Calculated properties

Task: estimate the DFT-PBEsol result for C1 Ge1 Si2 (P4̄m2, No. 115).
Answer: density 3.934 g/cm³, mean distance to the nearest neighbour 2.055 Å, mean distance from Ge to its 4 nearest neighbours 2.323 Å and mean distance from C to its 4 nearest neighbours 1.966 Å

Task: estimate the PET-OMat-S (machine-learned potential) result for a Ti dopant on a Hf site (Ti(Hf)) (next to 4 C and 2 N) in C3 Hf4 N1 (Pm3̄m, No. 221) (1 in 16).
Answer: substitution energy 0.6 eV

Task: estimate the DFT-PBEsol result for a (001)-oriented surface of Mg2 Si2 Zn1 (P2/c, No. 13) (13.3 Å film).
Answer: surface energy 0.8 J/m2

Task: estimate the DFT-PBEsol result for a neutral Ta vacancy defect (Vac(Ta)) in ferroelectric LiTaO₃ (40-atom cell).
Answer: mean outward shift of the defect site's first shell of neighbours 0.260 Å and largest shift of a host atom 0.713 Å

Q: What does WC give for a (110)-oriented surface of W (Im3̄m, No. 229) (11.2 Å film)?
A: The work function is 4.8 eV.
In the lab, it shows a work function of 5.25 eV ((110) face, clean surface).

Task: estimate the HSE06@PBE result for a (101̄0)-oriented surface of ordered Si₀.₅Ge₀.₅ (P6₃mc, No. 186) (13.6 Å film, hydrogen-capped).
Answer: theoretical smallest direct gap 1.258 eV

Q: What does RPBE give for neutral Ge on the Te site (Ge(Te)) in alpha-GeTe (under +1% of biaxial strain in the (0001) plane, 32-atom cell, Te-rich) (remark: doubtful: it relaxed to a cell whose proportions differ from the given one's by over 8%)?
A: The formation energy is 1.6 eV.

Q: What does DFT-r2SCAN give for B1 AlN?
A: The lattice constant a is 4.038 Å, the density is 4.136 g/cm³, the mean distance to the nearest neighbour is 2.019 Å and the mean distance from Al to its 6 nearest neighbours is 2.019 Å.
Experimentally, AlN (Fm-3m) has a = 4.045 Å (powder). Experimentally, AlN (wurtzite, P63mc) has a density of 3.3 g/cm³ (298 K).